Calculated properties

Task: estimate the DFT (PBEsol) result for AgAlSe2 in P3m1 (-1.5% uniaxial strain along [1-100]).
Answer: calculated smallest direct gap 0.968 eV
As measured, unstrained AgAlSe2 (I-42d) has a band gap of 2.5 eV.

Q: What does DFT (PBEsol) give for Bi2Se3 in P21/m (remark: doubtful)?
A: The static dielectric constant is 52.
Experiment gives Bi2Se3 (rhombohedral tetradymite, R-3m) a static permittivity of 113 (in the basal plane).

Task: estimate the PET-OMat-S (machine-learned potential) result for NiAuBi2 in P-3m1 (remark: without LO-TO splitting).
Answer: highest zone-center phonon 185 cm⁻¹

Task: estimate the DFT (PBEsol) result for Sc2Ru3Sn in Cmmm.
Answer: formation energy -0.5 eV per atom

Task: estimate the PET-MAD-S 1.6 (machine-learned potential) result for Ac4Se3STe2 in Cm (-0.5% uniaxial deformation along [010]).
Answer: volume 36 Å³ per atom

Task: estimate the vdW-DF result for Cd4ZnSeTe4 in I-4m2 (remark: without LO-TO splitting).
Answer: highest zone-center phonon 182 cm⁻¹

Task: estimate the PET-OMat-S (machine-learned potential) result for chalcopyrite GaAlN2 (biaxial ε_∥ = -2.25%, (001) plane) (remark: without LO-TO splitting).
Answer: highest zone-center phonon 723 cm⁻¹

Q: What does DFT (PBEsol) give for BaPtZn2Si in I4mm?
A: The volume is 20 Å³ per atom.

Q: What does GFN1-xTB (tight binding) give for MgBi2Te4 in R-3m (remark: without LO-TO splitting)?
A: The highest zone-center phonon is 241 cm⁻¹.

Q: What does mBEEF give for LuInGa2N4 in P3m1?
A: The electron effective mass is 0.16 electron masses.

Q: What does DFT-LDA give for VCr2 in I4/mmm?
A: The volume is 11 Å³ per atom.

Task: estimate the PBEsol+DMFT result for FeGe2 in I4/mcm (-1.6% uniaxial deformation along [001]).
Answer: largest lasting moment of a d shell in the paramagnet 0.930 μB, largest instantaneous moment of a d shell 1.893 μB and mass enhancement of the quasiparticles 2.653